First-principles data

| crystal | symmetry | system | experimental value | theory | remark | result |
|---|---|---|---|---|---|---|
| L12 Au<sub>3</sub>Ni | #221 | - | - | SOGGA | doubtful | density of states within about 0.2 eV of the Fermi energy 0.674 states/eV per atom; mean magnitude of the group velocity on the Fermi surface 4.861 10⁵ m/s |
| Al<sub>2</sub>C | #164 | - | - | r2SCAN+rVV10 | - | density of states within about 0.2 eV of the Fermi energy 0.308 states/eV per atom |
| LaPdSi | #187 | uniaxial [1-100] strain of +2.4% | - | AM05 | - | density of states within about 0.2 eV of the Fermi energy 0.831 states/eV per atom; mean magnitude of the group velocity on the Fermi surface 3.474 10⁵ m/s; ΔE vs. the undeformed cell 2.765 meV atom⁻¹; uniaxial tensile stress (negative in compression) 1.498 GPa |
| V<sub>8</sub>Rh | #139 | - | - | DFT-HSE06 | - | density of states within about 0.2 eV of the Fermi energy 0.815 states/eV per atom |
| A15 V<sub>3</sub>Sn | - | +1% biaxial strain parallel to (001), zero out-of-plane strain | - | r2SCAN+SOC | - | density of states within about 0.2 eV of the Fermi energy 1.408 states/eV per atom; ΔE vs. the undeformed cell 3.610 meV atom⁻¹; mean biaxial stress (tension positive) 3.755 GPa |
| CoSi | #62 | uniaxial [010] strain of +0.5% | - | DFT-PBEsol | - | density of states within about 0.2 eV of the Fermi energy 0.594 states/eV per atom; ΔE vs. the undeformed cell 0.055 meV atom⁻¹; uniaxial tensile stress (negative in compression) 0.435 GPa |
| rutile-type RuO<sub>2</sub> | - | - | plasma energy = 5.22 eV (Drude term of Drude-Lorentz fit, bulk), plasma energy = 3.16 eV (in the basal plane, for light polarised along a, at 10 K and at room temperature, from optical reflectivity, on a single crystal) | DFT-PBEsol | - | density of states within about 0.2 eV of the Fermi energy 0.578 states/eV per atom; direction-averaged ω<sub>p</sub> 3.646 eV; ab-plane unscreened plasma frequency 3.641 eV; c-axis unscreened plasma energy 3.658 eV; product of resistivity and electron mean free path, averaged over directions 11.70 10⁻¹⁶ Ω m²; ρ<sub>0λ</sub> within the basal plane 11.99 10⁻¹⁶ Ω m² |
| L12 Fe<sub>3</sub>Ge | - | - | ordered moment = 2.2 μB (for Fe, magnetization and Mossbauer spectroscopy) | DFT-HSE06 | - | density of states within about 0.2 eV of the Fermi energy 0.319 states/eV per atom; spin polarization near the Fermi level -19.85 %; largest single-site spin moment (m<sub>max</sub>) 3.015 Bohr magnetons |
| ordered ScGa<sub>0.5</sub>Al<sub>1.5</sub> | #166 | - | - | DFT-HSE06 | - | density of states within about 0.2 eV of the Fermi energy 0.436 states/eV per atom |
| LuRu2B2 | I4/mmm | - | - | OFR2 | - | density of states within about 0.2 eV of the Fermi energy 0.415 states/eV per atom |
| rock-salt InAs | Fm-3m | -4.5% uniaxial strain along [110] | - | OFR2 | - | density of states within about 0.2 eV of the Fermi energy 0.526 states/eV per atom; mean magnitude of the group velocity on the Fermi surface 7.856 10⁵ m/s; uniaxial tensile stress (negative in compression) -3.698 GPa |
| Ru<sub>2</sub>Si<sub>3</sub> | #164 | - | - | HSEsol | - | density of states within about 0.2 eV of the Fermi energy 0.426 states/eV per atom |
| NiGaO<sub>3</sub> | #194 | -0.5% (11-20) biaxial strain | - | DFT-PBEsol | - | density of states within about 0.2 eV of the Fermi energy 0.253 states/eV per atom; spin polarization near the Fermi level 98.93 %; largest single-site spin moment (m<sub>max</sub>) 0.765 Bohr magnetons; ΔE vs. the undeformed cell 0.338 meV atom⁻¹; mean biaxial stress (tension positive) -1.128 GPa |
| Mg<sub>2</sub>Cu<sub>6</sub>C | #225 | - | - | DFT-HSE06 | doubtful | density of states within about 0.2 eV of the Fermi energy 0.283 states/eV per atom |
| SnGe5C2 | Cmm2 | - | - | DFT-HSE06 | - | density of states within about 0.2 eV of the Fermi energy 0.054 states/eV per atom |
| TaMoAs<sub>2</sub> | #44 | -1% (100) biaxial strain | - | rSCAN | - | density of states within about 0.2 eV of the Fermi energy 0.337 states/eV per atom; mean magnitude of the group velocity on the Fermi surface 4.934 10⁵ m/s; ΔE vs. the undeformed cell 3.404 meV atom⁻¹; mean biaxial stress (tension positive) -3.193 GPa |